hybrid DFT (HSE06) run on ordered LiMg0.5Hg0.5F3 (R3), uniaxial [0001] strain of +3%, laterally clamped finished: theoretical lowest direct band-gap energy E_dir = 5.094 eV
DFT (r2SCAN) run on HfMoVN3 (Imm2) finished: cell volume per atom = 10.3 A^3/atom
hybrid DFT (HSE06) run on ordered SrMgSi0.25Ge0.75 (Pm) finished: cell volume per atom = 25.7 A^3/atom
DFT (PBEsol) run on FrLuS2 (P6_3/mmc) (remark: without LO-TO splitting) finished: highest optical phonon frequency at Γ = 281 1/cm
DFT (PBEsol) run on ZnSiAs2 (R3m), external pressure of 1.5 GPa finished: lowest zone-centre optic mode frequency (negative when imaginary) = 59.38 1/cm
SevenNet-l3i5 (machine-learned potential) run on Mn2GeS4 (I-42m) (remark: doubtful: it relaxed to a cell whose proportions differ from the given one's by over 8%) finished: cell volume per atom = 24.0 A^3/atom [observed: Mn2GeS4 (Pnma): volume = 20.55 Å³/atom (diffraction)]
SCAN run on Ir2Si (I4/mmm), in the unit cell of Pt2Si finished: density of states within about 0.2 eV of the Fermi energy = 0.783 states/eV per atom, Fermi-surface average of vF = 6.989 10⁵ m/s
DFT (r2SCAN) run on ordered Na1.75Li0.25O (Imm2) finished: frequency of the highest optical mode at Γ in the computed cell = 435.0 1/cm, excess enthalpy over a mechanical mixture of P42/mnm Li2O and P42/mnm Na2O = 24.97 meV atom⁻¹
hybrid DFT (HSE06) run on Ruddlesden–Popper LiLaTiO4 finished: cell length a = 3.734 Å, unit cell dimension c = 12.23 Å, density = 5.019 g cm⁻³, avg. NN distance rNN = 2.023 Å [observed: a = 3.772, c = 12.083 Å (Ruddlesden-Popper type)]
MACE-MPA-0+D3(BJ) (machine-learned potential) run on zinc-blende CdSe, uniaxial strain ∥ [110]: +1% finished: strain energy per atom = 0.272 meV atom⁻¹, σ (uniaxial, tension positive) = 0.299 GPa
HISS run on YGaH6 (R-3m), +2% (0001) biaxial strain, out-of-plane dimension fixed (remark: without LO-TO splitting) finished: highest optical phonon frequency at Γ = 1714 1/cm
MACE-MPA-0 (machine-learned potential) run on ZrTiSi (I4/mmm) finished: GH = 76.79 GPa, modulus of elasticity (Hill average) = 192.9 GPa, stiffness matrix element C11 = 183.9 GPa, stiffness matrix element C12 = 106.7 GPa, stiffness matrix element C13 = 86.19 GPa, stiffness matrix element C33 = 269.7 GPa
DFT (r2SCAN) run on Al6N2P2SbAs (P1) finished: ΔHf = -0.67 eV per atom
DFT (r2SCAN) run on CaPdF6 (Fm-3m) finished: theoretical energy band gap = 2.49 eV
hybrid DFT (HSE06) run on Ba2Al3Sn (Pmm2) finished: theoretical energy band gap = 0.00 eV
DFT-LDA run on ZnGa3Al4 (Imm2) finished: theoretical energy band gap = 0.00 eV
DFT (PBEsol) run on FeIr3 (P2/m) finished: magnetization M = 0.00 Bohr magnetons per atom
DFT (r2SCAN) run on rhombohedral KNbO3 (R3m) finished: theoretical lowest direct band-gap energy E_dir = 3.664 eV
DFT (r2SCAN) run on ordered Sc0.25In0.25Ga0.5N (P3m1) finished: lowest zone-centre optic mode frequency (negative when imaginary) = 80.05 1/cm, lattice thermal conductivity at 300 K, averaged over x, y and z = 48.58 W/mK, lattice thermal conductivity perpendicular to the c axis at 300 K = 59.66 W/mK, c-axis lattice thermal conductivity at 300 K = 26.41 W/mK, directionally averaged lattice thermal conductivity at 300 K without isotope scattering = 50.30 W/mK
DFT (PBEsol) run on Au4Al3 (I4/mmm) finished: cell volume per atom = 16.2 A^3/atom
DFT (r2SCAN) run on PdAu4Sn (C2/m), biaxial ε∥ = +0.75%, (010) plane finished: lowest zone-centre optic mode frequency (negative when imaginary) = 37.09 1/cm
MACE-MPA-0 (machine-learned potential) run on Z-phase TaCrN (P4/nmm), +1% biaxial strain in the (100) plane, other dimensions held finished: strain energy per atom = 3.945 meV atom⁻¹, average in-plane stress (tensile positive) = 5.565 GPa
PET-OMat-S (machine-learned potential) run on VPd (P4/mmm) finished: cell volume per atom = 14.2 A^3/atom
hybrid DFT (HSE06) run on BaNiAs (P-6m2) finished: density of states within about 0.2 eV of the Fermi energy = 0.349 states/eV per atom, Fermi-surface average of vF = 6.565 10⁵ m/s, GH = 26.28 GPa, modulus of elasticity (Hill average) = 69.53 GPa, stiffness matrix element C11 = 105.7 GPa, stiffness matrix element C12 = 70.94 GPa
hybrid DFT (HSE06) run on MgPb3SnS5 (R3m), uniaxial strain ∥ [0001]: -2.4% finished: cell volume per atom = 24.1 A^3/atom
HISS run on Nb2Ru (Fmmm) finished: density of states within about 0.4 eV of the Fermi energy = 0.551 states/eV per atom, frequency of the highest optical mode at Γ in the computed cell = 300.5 1/cm
DD-RSH-CAM run on K2PdS3 (C2/m) finished: theoretical energy band gap = 1.58 eV
WC run on 8H-SiC (P6_3mc), external pressure of 2 GPa finished: theoretical energy band gap = 1.73 eV [observed: SiC (8-layer polytype, P63mc) at ambient pressure: band gap = 2.8 eV (optical)]
optB88-vdW run on Hf2InN (P6_3/mmc) finished: density of states within about 0.2 eV of the Fermi energy = 0.363 states/eV per atom
DFT (PBEsol) run on Zr6NiIn2 (P-62m) finished: compression modulus = 109 GPa
DFT (PBEsol) run on YCuHfS4 (Imma) finished: GH = 34.22 GPa, modulus of elasticity (Hill average) = 90.02 GPa, ν (Hill average) = 0.316, vL (polycrystal) = 4.919 km s⁻¹, transverse wave speed cT in a polycrystalline solid = 2.554 km s⁻¹, Debye temperature ΘD from the average sound velocity = 309.6 K
DFT (PBEsol) run on ordered Cs0.5K0.25Rb0.25AuSe (Imm2), uniaxial strain ∥ [100]: +2% finished: cell volume per atom = 33.8 A^3/atom